Computed values

monoclinic nickel diphosphide | revPBE+D3 (remark: D3 may have made this false) | calculated min. direct gap: 0.08 eV; vs experiment: optical gap = 0.73 eV (300 K, direct)
lithium metagermanate (Li<sub>2</sub>GeO<sub>3</sub>) (Cmc2<sub>1</sub>, orthorhombic) | B3LYP | volume per atom: 10.8 Å^3/atom; vs experiment: volume = 10.66 Å³/atom (diffraction)
anglesite (lead sulfate) (Pnma, orthorhombic) | r2SCAN+rVV10 | volume per atom: 13.0 Å^3/atom
C15 ScIr<sub>2</sub> | r2SCAN | formation enthalpy: -0.82 eV atom⁻¹; vs experiment: formation enthalpy = -199 kJ/mol (by direct synthesis calorimetry)
antifluorite Li2S (Fm-3m) | r2SCAN+rVV10 | unit cell dimension a: 5.673 Å; vs experiment: a = 5.71 Å (fluorite, X-ray diffraction)
Cs2 Pd1 Se8 (I4<sub>1</sub>/acd, tetragonal), lattice parameters and atomic positions from r2SCAN+rVV10 | CAM-B3LYP | calculated min. direct gap: 4.76 eV
potassium hexafluoroyttrate (K<sub>3</sub>YF<sub>6</sub>) (P2<sub>1</sub>/c, monoclinic) | r2SCAN (remark: the highest of several in any direction) | long-wavelength LO phonon frequency ω<sub>LO</sub>: 470 1/cm
alunite (KAl<sub>3</sub>(SO<sub>4</sub>)<sub>2</sub>(OH)<sub>6</sub>) | PET-MAD, Reuss's bound at 300 K, on a structure that the potential relaxed and DFT didn't | bulk elastic modulus: 49 GPa
L12 Mn<sub>3</sub>Ir | r2SCAN+rVV10 | formation enthalpy: -0.36 eV atom⁻¹
PbFCl-type bismuth oxybromide | PBE (remark: it relaxed far from the starting structure) | volume per atom: 24.6 Å^3/atom; vs experiment: volume = 20.64 Å³/atom (diffraction)
Nb4 O15 Sr5 (P-3c1, trigonal) | r2SCAN+D3 (remark: of the electrons alone, at long wavelengths) | index of refraction (n): 2.12 | n<sub>max</sub> − n<sub>min</sub>: 0.139
BN (F-43m) | HSE06+D3 | isotropic shear modulus: 422 GPa | isotropic Young's modulus: 945 GPa | Poisson coefficient ν in the isotropic approximation: 0.119 | elastic stiffness c11: 855 GPa | elastic stiffness c12: 192 GPa | elastic stiffness c13: 192 GPa; vs experiment: shear modulus = 399 GPa (zincblende, single crystal, Brillouin scattering), Young's modulus = 850 GPa (cubic, polycrystal, bulk, 100 nm indent depth, nanoindentation), Poisson's ratio = 0.12 (single crystal, dense-aggregate value from single-crystal elastic constants), C11 = 820 GPa (cubic, 298 K), C12 = 190 GPa
L12 Zr<sub>3</sub>Al | HSE06 | m<sub>spin</sub>(Zr): 0.00 Bohr magnetons
Mn1 Ni1 (P4/mmm, tetragonal) | OFR2 | formation enthalpy: -0.20 eV atom⁻¹
dinickel boride (Ni<sub>2</sub>B) (I4/mcm, tetragonal) | revPBE+D3 | unit cell dimension a: 4.912 Å | length of lattice vector c: 4.184 Å; vs experiment: a = 4.991, c = 4.247 Å (XRD)
RbFeMo2O8 (P-3m1) | r2SCAN+D4 (remark: the highest of several in any direction; with HSE06's ε∞) | long-wavelength LO phonon frequency ω<sub>LO</sub>: 971 1/cm
spinel cadmium indium sulfide | RPBE | formation enthalpy: -0.56 eV atom⁻¹
Ta<sub>4</sub>AlC<sub>3</sub> MAX phase | rVV10 | volume per atom: 13.1 Å^3/atom; vs experiment: volume = 12.64 Å³/atom (293 K, diffraction)
α-sodium metavanadate (C2/c, monoclinic) | BEEF-vdW | formation enthalpy: -2.37 eV atom⁻¹; vs experiment: formation enthalpy = -1145.8 kJ/mol (298 K)
rock-salt HfC (Fm-3m) | SCAN | unit cell dimension a: 4.621 Å; vs experiment: a = 4.638 Å (fcc)
tetragonal lead tungstate | HSEsol | calculated energy gap: 4.34 eV; vs experiment: band gap = 3.9 eV (scheelite)
tetragonal potassium borohydride | HSE06 | unit cell dimension a: 4.723 Å | length of lattice vector c: 6.626 Å; vs experiment: a = 4.7, c = 6.598 Å (10 K, X-ray powder diffraction)
Ta3N5 (Cmcm) | r2SCAN, corrected for spin-orbit coupling | calculated min. direct gap: 1.83 eV
Heusler Ni<sub>2</sub>NbSn | HSE06+D3 | unit cell dimension a: 6.043 Å; vs experiment: a = 6.157 Å (experimental value quoted from Waki et al.)
chalcopyrite CuAlSe2 (I-42d) | LAK | unit cell dimension a: 5.689 Å | length of lattice vector c: 11.147 Å; vs experiment: a = 5.617, c = 10.92 Å (chalcopyrite, 298 K)
Heusler Ru<sub>2</sub>HfSn | B3LYP | calculated min. direct gap: 0.56 eV
potassium magnesium carbonate (K<sub>2</sub>Mg(CO<sub>3</sub>)<sub>2</sub>) (R-3m, rhombohedral) | RPBE | formation enthalpy: -1.76 eV atom⁻¹
rock salt calcium oxide (Fm-3m, cubic) | BEEF-vdW | ν<sub>TO</sub>(Γ): 252 1/cm; vs experiment: zone-centre TO phonon = 295 cm⁻¹
palladium hydride (PdH) (Fm-3m, cubic) | LDA | formation enthalpy: -0.23 eV atom⁻¹
Ni1 Si3 Y1 (Cmmm, orthorhombic) | rev-vdW-DF2 | unit cell dimension a: 3.929 Å | unit cell dimension b: 20.965 Å | length of lattice vector c: 3.948 Å; vs experiment: a = 3.93, b = 21.021, c = 3.96 Å (single crystal, single-crystal X-ray diffraction, on the paper's own axes)
euclase (BeAlSiO<sub>4</sub>(OH)) | vdW-DF3-opt2 | isotropic shear modulus: 93.7 GPa | isotropic Young's modulus: 232 GPa | Poisson coefficient ν in the isotropic approximation: 0.238 | elastic stiffness c11: 277 GPa | elastic stiffness c12: 83.5 GPa | elastic stiffness c13: 98.9 GPa
L21 Pd<sub>2</sub>ZrIn | B3LYP | formation enthalpy: -0.79 eV atom⁻¹